Crystal	Space group	Case	Method	Remark	E_form [eV/atom]	observed
Mo2SeTe3	P3m1	-	GGA-PBE	doubtful: it includes the strain energy of another functional's geometry	-0.29	-
SrCdPCl	Pmm2	-	GGA-PBE	-	-0.98	-
V2LiF7	C2/c, No. 15	-	PBE+U	-	-3.22	-
WAsBr	P-6m2	-	LDA	doubtful: it includes the strain energy of another functional's geometry	0.07	-
CuCdCeO4	I4mm, No. 107	-	LAK	doubtful: it includes the strain energy of another functional's geometry	-2.16	-
PbSiAs2	R3m, No. 160	-	rev-vdW-DF2	-	0.13	-
Mg2PCl	P-4m2, No. 115	-	GGA-PBE	-	-0.63	-
LaCsO2	P6_3/mmc, No. 194	-	GGA-PBEsol	-	-2.67	-
MgSiP2	Pna21	-	GGA-PBE	doubtful: it includes the strain energy of another functional's geometry	-0.44	-
GeZrCSn	P3m1, No. 156	-	GGA-PBE	doubtful: it includes the strain energy of another functional's geometry	0.45	-
Bi2Au3PS6	P-3m1, No. 164	-	LDA	doubtful: it includes the strain energy of another functional's geometry	-0.05	-
Hg5STe4	R3m	-	SCAN	doubtful: it includes the strain energy of another functional's geometry	-0.13	-
Sn3PbO8	Cmmm, No. 65	-	LAK	doubtful: it includes the strain energy of another functional's geometry	-1.74	-
PtTiS2Se2	P-3m1, No. 164	-	LDA	doubtful: it includes the strain energy of another functional's geometry	-0.87	-
Mo3ZrCr4N8	Cm, No. 8	-	GGA-PBEsol	-	-0.70	-
Sr2PbTiO6	P4/mmm	-	GGA-PBE	-	-2.32	-
pyrochlore Zr2Lu2O7	-	-	r²SCAN+rVV10	-	-3.77	-
PtMnGe	P6_3/mmc, No. 194	moments aligned ferromagnetically	r²SCAN	doubtful: it includes the strain energy of another functional's geometry	-0.42	-
Pd2GeSi	Pmc21	-	WC	doubtful: it includes the strain energy of another functional's geometry	-0.53	-
yttrium orthotantalate	P-4m2, No. 115	-	GGA-PBE	doubtful: it includes the strain energy of another functional's geometry	-3.01	YTaO4 (M' monoclinic, P2/c): formation enthalpy -2067 kJ/mol (powder, 298 K, oxide melt solution calorimetry with literature oxide enthalpies)
ordered In0.75Ga0.25Te	Cm, No. 8	-	PET-OMAD-S+D3(BJ) (machine-learned potential)	-	-0.21	-
TaScSr2O6	Amm2, No. 38	-	vdW-DF	doubtful: it includes the strain energy of another functional's geometry	-3.42	-
AgNi	P-6m2, No. 187	-	LDA	-	0.29	-
CuNiSe2S2	P2/m, No. 10	-	GGA-PBE	doubtful: it includes the strain energy of another functional's geometry	-0.13	-